Simulation summary

Calculations on LuCuNI (P3m1) with DFT-PBEsol yield a density of 8.145 g/cm³, a mean distance to the nearest neighbour of 2.157 Å, a lattice constant a of 3.717 Å, a lattice constant c of 6.465 Å and a mean distance from the N site to its first shell of neighbours of 1.858 Å.
With DFT-PBE, we obtain for TiMoCN (R3m, rhombohedral) a density of 6.988 g/cm³, a mean distance to the nearest neighbour of 2.128 Å, a lattice constant a of 3.042 Å, a lattice constant c of 15.10 Å and a mean distance from the Mo site to its 6 nearest neighbours of 2.188 Å.
With DFT (LDA), we obtain for SnGe₂O₆ (C222, orthorhombic) (remark: doubtful) a hole mass (harmonic mean over directions) of 3.590 m_e.
Calculations on Ge₂CO₆ (C222, orthorhombic) (on the lattice of Si2CO6) with DFT-r2SCAN yield an electron effective mass of 0.52 m_e.
With PET-MAD-S 1.6 (machine-learned potential), we obtain for Hf4WSi5 (R-3m) a formation energy of -0.38 eV/atom.
Calculations on Ti (P6/mmm) (+1% uniaxial strain along [11-20]) with DFT-r2SCAN yield a density of states within about 0.2 eV of the Fermi level of 0.799 states/eV per atom, a mean Fermi velocity of 2.194 10⁵ m/s, an energy relative to the unstrained cell of 0.923 meV/atom and a uniaxial stress, positive in tension of 1.764 GPa.
With r²SCAN+D3(BJ)-ATM, we obtain for ordered Al₀.₅Ga₀.₅VSe₄ (C2, monoclinic) (+1.5% biaxial strain in the (001) plane, other dimensions held) (remark: doubtful: it includes the strain energy of another functional's geometry) an energy relative to the unstrained cell of -2.066 meV/atom.
With optB88-vdW, we obtain for CoAuAg2 (Pmm2) (on the lattice of IrAuAg2) a density of states within about 0.2 eV of the Fermi level of 1.101 states/eV per atom, a spin polarisation near the Fermi level of -75.69 % and a largest spin moment on one atom of 1.802 μB.
Calculations on CaPCl (I4mm) with DFT-PBEsol yield a lattice constant a of 4.068 Å, a lattice constant c of 9.994 Å, a density of 2.139 g/cm³ and a mean distance to the nearest neighbour of 2.414 Å.
With DFT-PBE, we obtain for LaAgV₂O₆ (P4/mmm, tetragonal) (at 2 GPa) a lattice constant a of 3.832 Å, a lattice constant c of 7.689 Å, a density of 6.541 g/cm³, a mean distance to the nearest neighbour of 2.057 Å, a shortest distance from V to its first shell of neighbours of 1.834 Å and a longest distance from V to its first shell of neighbours of 2.010 Å.
With r²SCAN+D3(BJ), we obtain for B₂PSb (R3m, rhombohedral) (at 8 GPa) a volume of 13.9 Å³/atom.
With DFT-PBE, we obtain for ordered Zr₀.₂₅Ti₀.₇₅Si (Cc, monoclinic) (-0.75% biaxial strain in the (001) plane) a lattice constant a of 7.317 Å, a lattice constant b of 13.25 Å, a lattice constant c of 6.290 Å, a density of 4.649 g/cm³, a mean distance to the nearest neighbour of 2.492 Å and a shortest distance from Ti to its first shell of neighbours of 2.559 Å.
With SevenNet-l3i5 (machine-learned potential), we obtain for CsBrF6 (R-3) a volume of 18.9 Å³/atom. Experiment gives CsBrF6 (R-3) a volume of 17.48 Å³/atom (diffraction).
With DFT-PBEsol, we obtain for HfMoO₅ (I4mm, tetragonal) a formation energy of -2.53 eV/atom.
Calculations on MoSeS (P3̄m1, trigonal) (+3.6% biaxial strain in the (0001) plane) with PBE+D3(BJ) (remark: doubtful) yield a mean electronic relative permittivity of 14.32 and a long-wavelength refractive index (mean over directions) of 3.784.
With DFT-PBEsol, we obtain for ordered In₀.₅Ga₀.₅AlS₃ (Cm, monoclinic) (remark: doubtful) a hole mass (harmonic mean over directions) of 1.002 m_e.
Calculations on ordered MgSn₀.₅Si₀.₅N₂ (I4̄, tetragonal) (+3% biaxial strain in the (001) plane) with DFT-PBEsol yield a lattice constant a of 4.852 Å, a lattice constant c of 8.399 Å, a density of 4.222 g/cm³, a mean distance to the nearest neighbour of 1.895 Å, a shortest distance from Si to its first shell of neighbours of 1.770 Å and a longest distance from Si to its first shell of neighbours of 1.770 Å.
Calculations on ordered CuIn₀.₅Ga₀.₅O₂ (P3̄m1, trigonal) with SevenNet-l3i5+D3(BJ) (machine-learned potential) (remark: without LO-TO splitting) yield a highest zone-center phonon of 713 cm-1.
Calculations on ilmenite (TiFeO₃) with DFT-PBEsol yield a density of states within about 0.2 eV of the Fermi level of 0.442 states/eV per atom, a spin polarisation near the Fermi level of -100 % and a largest spin moment on one atom of 3.567 μB. As measured, TiFeO3 (R-3) has an ordered moment of 4 μB (ilmenite, for Fe).
With TPSS, we obtain for PbTiO₃ (P4/mbm, tetragonal) (remark: doubtful: it includes the strain energy of another functional's geometry) a formation energy of -2.36 eV/atom. Measurements on PbTiO3 (tetragonal, P4mm) find a formation enthalpy of -1145.2 kJ/mol (298 K).
With HSE06@PBE, we obtain for a freestanding sheet of As an electron affinity of 3.53 eV.
Calculations on rock-salt EuS (-0.8% uniaxial strain along [111]) with PET-OMat-S (machine-learned potential) yield a volume of 25.2 Å³/atom. Experimentally, unstrained EuS (Fm-3m) has a volume of 26.58 Å³/atom (diffraction).
Calculations on CdTiPAs (R3m, rhombohedral) with GW (G₀W₀@PBE) yield a calculated smallest direct gap of 1.877 eV.
With DFT (LDA), we obtain for GaAl₂As₃ (P3m1, trigonal) a volume of 22.4 Å³/atom.
Calculations on W₄GaS₈ (F4̄3m, cubic) with vdW-DF2 (remark: doubtful: the average over energy may be far from the value at the Fermi level itself, and can even change the other way) yield a density of states within about 0.4 eV of the Fermi level of 0.378 states/eV per atom.
With PET-OMAD-S+D3(BJ) (machine-learned potential), we obtain for BiNbC2 (P63mc) (remark: doubtful: it relaxed to a cell whose proportions differ from the given one's by over 8%; without LO-TO splitting) a highest zone-center phonon of 739 cm-1.
Calculations on ordered Ge₀.₅Si₀.₅O₂ (P6₃, hexagonal) with DFT-PBEsol yield a volume of 16.2 Å³/atom.
Calculations on zinc-blende BeO with DFT-PBE yield a volume of 7.0 Å³/atom. Experimentally, BeO (P63mc) has a volume of 6.90 Å³/atom (diffraction).
With PET-OMat-S (machine-learned potential), we obtain for B2 TiZn a volume of 15.6 Å³/atom.
With DFT-PBEsol, we obtain for FeNiP (Pm, monoclinic) (-2% biaxial strain in the (010) plane) a largest spin moment on one atom of 2.018 μB.
With r²SCAN+SOC, we obtain for Ag₅CuSn₂ (Pm, monoclinic) (+2.4% biaxial strain in the (001) plane) a density of states within about 0.2 eV of the Fermi level of 0.275 states/eV per atom.
Calculations on Zr₄Al₂CN (P3̄m1, trigonal) with PW91 (remark: doubtful: it includes the strain energy of another functional's geometry) yield a formation energy of -0.94 eV/atom.